{"compound": "tetragonal SnPb3Se2Te2", "space_group": "P4/mmm", "system": "uniaxial strain ε = +1.5% along [110]", "method": "r²SCAN", "energy relative to the unstrained cell [meV/atom]": 2.522, "uniaxial stress, positive in tension [GPa]": 1.679}
{"compound": "tetragonal MgSr4O5", "space_group": "I4/mmm", "method": "OFR2", "hole mass (harmonic mean over directions) [m_e]": 1.026}
{"compound": "monoclinic La4SbP2Te", "space_group": "P2/m", "method": "MS0", "energy of formation [eV per atom]": -1.64}
{"compound": "hexagonal PtCu6Rh", "space_group": "P-6m2", "method": "HSE", "density of states within about 0.2 eV of the Fermi level [states/eV per atom]": 0.341}
{"compound": "trigonal In2TaZr3C2", "space_group": "P3m1", "method": "SevenNet-l3i5 (machine-learned potential)", "elastic constant C44 [GPa]": 49.96, "Poisson's ratio (Hill average)": 0.307, "longitudinal speed of sound in a polycrystal [km/s]": 4.819, "transverse speed of sound in a polycrystal [km/s]": 2.545, "elastic Debye temperature [K]": 323.8}
{"compound": "orthorhombic Al3Ga4P3As4", "space_group": "Imm2", "method": "revTPSS", "calculated smallest direct gap [eV]": 1.316}
{"compound": "NaCuIn2Se4", "space_group": "Aem2", "method": "HSE", "calculated band gap [eV]": 0.84}
{"compound": "rhombohedral FeTlCl6", "space_group": "R-3", "system": "spiral order, spins rotating in 120° steps", "method": "HSE", "calculated band gap [eV]": 2.14}
{"compound": "tetragonal NbRb2Br2I4", "space_group": "I4/mmm", "method": "PBEsol+DMFT", "largest lasting moment of a d shell in the paramagnet [μB]": 0.979, "largest instantaneous moment of a d shell [μB]": 1.723}
{"compound": "hexagonal Sn2Ba", "space_group": "P6/mmm", "experiment": "Sn2Ba (P-3m1): volume = 34.65 Å³/atom (293 K, diffraction)", "method": "HSE", "volume [Å³ per atom]": 35.9}
{"compound": "orthorhombic ordered Ti3Te0.5S0.5", "space_group": "Amm2", "system": "Amm2 atomic arrangement with 0% mixed pairs", "method": "MS1", "density of states within about 0.4 eV of the Fermi level [states/eV per atom]": 0.812}
{"compound": "monoclinic Ga4In2Te3S3", "space_group": "Cm", "system": "+6.75% shear, axes [010] and [001]", "method": "r²SCAN+D3(BJ)", "mean distance to the nearest neighbour [Å]": 2.482, "shortest distance from Ga to its first shell of neighbours [Å]": 2.319, "longest distance from Ga to its first shell of neighbours [Å]": 2.703}
{"compound": "rhombohedral VCr2CdO6", "space_group": "R3", "system": "uniaxial strain ε = +1% along [11-20]", "method": "GGA-PBEsol", "net moment [μB per atom]": 0.70}
{"compound": "2H-tungsten disulfide", "system": "+1.2% shear, axes [11-20] and [1-100]", "method": "r²SCAN+rVV10", "remark": "doubtful", "mean electron mass [electron masses]": 0.53}
{"compound": "cubic Ni3Ru", "space_group": "Pm-3m", "system": "keeping the RuPd3 lattice", "method": "WC", "bulk modulus [GPa]": 58}
{"compound": "cubic silicon nitride", "experiment": "band gap = 5.05 eV (γ, spinel)", "method": "GGA-PBEsol", "calculated smallest direct gap [eV]": 3.312}